Calculated properties

Within r2SCAN+D4, chalcopyrite ZnSiAs2 is found to have an energy of formation of -0.3 eV per atom. As measured, it has a formation enthalpy of -92.9 kJ/mol.

Within BEEF-vdW, KCu3S2 (C2/m, no. 12) is found to have a volume of 19 Å³ per atom. Experimentally, it has a volume of 18.23 Å³/atom (diffraction).

NiTa2O6 (P4_2/mnm, no. 136) was studied in revPBE, where its longitudinal speed of sound equals 5.85 km/s, its transverse speed of sound equals 3.17 km/s and its Debye temperature equals 453 K.

Na6Si3OS8 (P2_1/c, no. 14) was studied in DFT (r2SCAN), where its cohesive energy equals 3.99 eV per atom.